| Formula | Symmetry | Method | Bulk elastic modulus [GPa] | lab value |
|---|---|---|---|---|
| Mg2YAg | Imm2 | r2SCAN meta-GGA | 55 | - |
| Sc2Ga3AlN6 | C2/m | MACE-MPA-0 (machine-learned potential) | 210 | - |
| Ba2IrZnN | P4/mmm | DFT (PBEsol) | 66 | - |
| CdZnSi2As4 | I-4 | r2SCAN meta-GGA | 73 | - |
| ilmenite-type ZnTiO3 | R-3 | DFT (PBEsol) | 191 | - |
| Pd3Au2Mg | Cmmm | PET-OMat-S (machine-learned potential) | 128 | - |
| RuIr3Co | C2/m | DFT (PBEsol) | 338 | - |
| FePd3Au | C2/c | MACE-MPA-0 (machine-learned potential) | 159 | - |
| ScAl3N4 | P-43m | r2SCAN meta-GGA | 190 | - |
| Sr2Sn2ZnCdSb4 | Cm | PET-OMat-S (machine-learned potential) | 34 | - |
| ScCl2Br | C2/m | PET-MAD-S 1.6+D3(BJ) (machine-learned potential) | 15 | - |
| CaZr2TeO8 | Cmmm | DFT (PBEsol) | 176 | - |
| CaMgIn | Pnma | DFT (PBEsol) | 37 | - |
| CdZn5Se4TeS | P3 | Stillinger-Weber (force field) | 72 | - |
| BiBr3 | R-3 | r²SCAN+D3(BJ) | 11 | - |
| EuGe2-type BaSi2 | - | DFT (PBEsol) | 56 | BaSi2 (Pnma): bulk modulus = 27.94 GPa (powder, high-pressure X-ray diffraction) |
| Hf5TiPdSb | Pmm2 | PET-OMat-S (machine-learned potential) | 114 | - |
| Ca6Si2NF | Fm-3m | DFT-LDA | 61 | - |
| Na4BaAs2 | R-3m | DFT (PBEsol) | 28 | - |
| CdHgZn2S3Se | Cm | DFT (PBEsol) | 65 | - |
| CaCu3SiGe3O12 | R-3 | B3LYP | 227 | - |
| Cr3W3Os2S8 | P1 | DFT (PBEsol) | 182 | - |
| Sr2ZrTaO6 | Fm-3m | MACE-MPA-0 (machine-learned potential) | 160 | - |
| FeCoNi | P4/mmm | DFT (PBEsol) | 209 | FeCoNi (alloy, Fm-3m): bulk modulus = 177 GPa (from single-crystal sound velocities) |